Calculated properties

| Compound | Symmetry | System | Functional | Remark | Result | measured |
|---|---|---|---|---|---|---|
| tetragonal O$_2$SnZn | P4mm, no. 99 | - | PBE+D3(BJ) | - | atomic volume 16.8 Å^3/atom | - |
| NbP | I41md | +1.6% uniaxial strain along [110] | PET-OMAD-S (machine-learned potential) | - | atomic volume 15.7 Å^3/atom | - |
| orthorhombic InN$_4$ScY$_2$ | Cccm, no. 66 | - | r²SCAN | - | energy relative to the I$\bar{4}$m2 ordering -5.030 meV atom⁻¹ | - |
| hexagonal Ca$_5$O$_6$Zn | P$\bar{6}$m2, no. 187 | - | PBE+D3 | - | calculated VBM–CBM gap 2.36 eV | - |
| MgCd5Se3Te3 | P3m1 | +1% uniaxial strain along [0001] | GGA-PBEsol | - | average Poisson strain -0.301 % | - |
| monoclinic Mo$_5$W | C2/m, no. 12 | biaxially strained by +1% in the (100) plane | r²SCAN | - | cell length a 9.430 angstrom; lattice parameter b 4.513 angstrom; c 5.521 angstrom; calculated density 11.54 g/cm³; mean NN distance 2.711 angstrom; shortest W–neighbor distance in the first coordination shell 2.717 angstrom | - |
| hexagonal Ga$_2$NP | P$\bar{6}$m2, no. 187 | - | PBE+D3(BJ) | - | calculated density 4.426 g/cm³; mean NN distance 2.110 angstrom; cell length a 3.655 angstrom; c 5.981 angstrom; average nearest-neighbor distance at the 3-coordinate Ga site 2.110 angstrom | - |
| half-Heusler CoSbTi | - | -2.4% axial strain in the [110] direction | r²SCAN | without LO-TO splitting | top zone-centre optical mode 273 cm⁻¹ | unstrained CoSbTi (half-Heusler, F-43m): highest zone-centre phonon = 264 cm⁻¹ (300 K, Raman spectroscopy) |
| orthorhombic As$_2$Ga$_2$In$_3$P$_3$ | Imm2, no. 44 | - | GGA-PBE | - | cell length a 4.138 angstrom; lattice parameter b 4.148 angstrom; c 29.48 angstrom; calculated density 4.770 g/cm³; mean NN distance 2.524 angstrom | - |
| La4AgNiO8 | Cmmm | - | r²SCAN | - | calculated gap between occupied and unoccupied bands at the sampled k-points (may overestimate the band gap, reported as 0 below 0.1 eV) 0.00 eV | - |
| cubic BiLiSn | F$\bar{4}$3m, no. 216 | - | GGA-PBEsol | without LO-TO splitting | top zone-centre optical mode 179 cm⁻¹ | - |
| orthorhombic CN$_3$V$_2$W$_2$ | Pmm2, no. 25 | +2% biaxial strain in (001), no Poisson relaxation | GGA-PBEsol | - | density of electronic states g(E) within roughly 0.2 eV on either side of the Fermi level 0.311 states/eV per atom; energy relative to the unstrained structure 20.51 meV atom⁻¹; avg. in-plane stress (+ = tension) 17.36 GPa | - |
| chalcopyrite AgInSe2 | I-42d | +2% biaxial strain in the (001) plane | PET-OMat-S (machine-learned potential) | without LO-TO splitting | top zone-centre optical mode 191 cm⁻¹ | unstrained AgInSe2 (I-42d): highest zone-centre phonon = 219 cm⁻¹ (single crystal, polarised far-infrared reflectivity at room temperature) |
| CdZnS2 | P3m1 | -0.5% biaxial strain in the (0001) plane | GGA-PBEsol | doubtful | ⟨ε$_∞$⟩ 6.256; directionally averaged long-wavelength refractive index 2.501 | - |
| tetragonal AuCs$_2$I$_6$Tl | P4/mmm, no. 123 | at 4 gigapascals | r²SCAN | doubtful | density of electronic states g(E) within roughly 0.2 eV on either side of the Fermi level 0.195 states/eV per atom | - |
| monoclinic SSe$_3$Sn$_2$ | Pm, no. 6 | +2.4% [001] uniaxial strain, lateral dimensions fixed | PBE+D3(BJ) | - | energy relative to the unstrained structure 4.317 meV atom⁻¹; uniaxial tensile stress (negative in compression) 2.441 GPa | - |